formula, space group, case, functional, remark, result, observed
CsYTe₃O₈, R3̄, -, HSEsol, -, E_f -1.75 eV atom⁻¹, -
lead bismuth selenide (Pb₇Bi₄Se₁₃), C2/m, on the r2SCAN+rVV10 structure, LC-ωPBE, -, calculated direct gap Eg^dir 4.67 eV, band gap 0.29 eV (monoclinic)
CaGa2O4, Pna21, -, BLYP, -, E_f -2.30 eV atom⁻¹, -
romarchite (tin(II) oxide), -, -, DFT-PBE, -, a-axis length 3.867 Å; lattice parameter c 5.078 Å, a = 3.796 Å (litharge type (B10))
Lu-Ni compound LuNi, Pnma, -, vdW-DF3-opt2, -, E_f -0.52 eV atom⁻¹, "formation enthalpy -95 kJ/mol (give or take 0.023, by high-temperature direct synthesis calorimetry)"
mullite-type BiMn₂O₅, -, -, revTPSS, -, elastic stiffness c33 279 GPa; elastic stiffness c44 81.0 GPa; elastic stiffness c66 67.8 GPa, -
c-boron monophosphide, -, -, HSEsol, -, elastic stiffness c33 371 GPa; elastic stiffness c44 202 GPa; elastic stiffness c66 202 GPa, C44 160 GPa (293 K)
TiS₃ (titanium trisulphide), P2₁/m, -, BEEF-vdW, -, E_f -0.98 eV atom⁻¹, -
iron oxide (Fe₄O₅), Cmcm, -, revTPSS, -, magnetic moment per atom 0.47 μB/atom, -
Cu2SnS3, Cc, -, rVV10, without LO-TO splitting, top zone-centre optical mode 321 1/cm, -
lithium zinc germanide (Li₂ZnGe), F4̄3m, -, r2SCANh, -, E_f -0.38 eV atom⁻¹, -
MnPt (platinum manganese), P4/mmm, -, RPBE, -, a-axis length 2.840 Å; lattice parameter c 3.734 Å, "a = 2.83, c = 3.665 Å (L1_0, primitive tetragonal cell)"